Hf$_8$MnCo$_2$Ni (#21); PBE; length of lattice vector a 5.550 Å; length of lattice vector b 8.863 Å; c 8.843 Å
MgGeZnSe$_3$ (#156), in the unit cell of MgSnZnSe$_3$; r2SCAN; calculated lowest direct band-gap energy E$_{dir}$ 1.392 eV
HfTi$_3$N$_2$ (#99); PBEsol; C$_{33}$ 295.8 GPa; C$_{44}$ 116.6 GPa; Hill-averaged Poisson ratio 0.253; longitudinal wave velocity of the polycrystalline aggregate 6.840 km s⁻¹; transverse sound velocity v$_t$ of the polycrystalline aggregate 3.936 km s⁻¹; Debye temperature Θ$_D$ from the average sound velocity 556.5 K
Li2Ba2AsBi (Ama2); PET-OMAD-S (machine-learned potential); compression modulus 31 GPa
SbIn3S4Te2 (Cm), +0.8% uniaxial strain along [001]; HSE06; calculated electronic band gap 2.30 eV
CdSnSTe (#119); PET-OMAD-S (machine-learned potential); ΔE$_f$ -0.34 eV atom⁻¹
YAlN$_2$ (#12); HSE06; calculated electronic band gap 2.12 eV
Y$_2$C$_3$N$_6$ (#12), -2.4% (001) biaxial strain; r2SCAN (remark: doubtful); direction-averaged hole mass m$_h$ (harmonic mean) 1.552 m_0
CsK$_2$AsO$_4$ (#121), under uniaxial strain of +1% in the [110] direction; HSE06; length of lattice vector a 6.420 Å; c 8.014 Å; density ρ 3.520 g/cm^3; nearest-neighbor distance averaged over all atoms 2.132 Å; minimum first-shell distance around Cs 3.251 Å; longest center-to-vertex distance in the Cs coordination polyhedron 3.361 Å
half-Heusler ErNiSb (F-43m), +1% biaxial strain in the (110) plane; HSE06; volume per atom 20.9 Å³/atom; vs experiment: unstrained ErNiSb (F-43m): volume = 20.55 Å³/atom (diffraction)
InAlPAs (P3m1), +3% uniaxial strain along [1-100]; MGGAC; direction-averaged hole mass m$_h$ (harmonic mean) 0.319 m_0
In$_4$C$_3$ (#166); HSE06; N(E) within ~0.2 eV of E$_F$ 0.013 states/eV per atom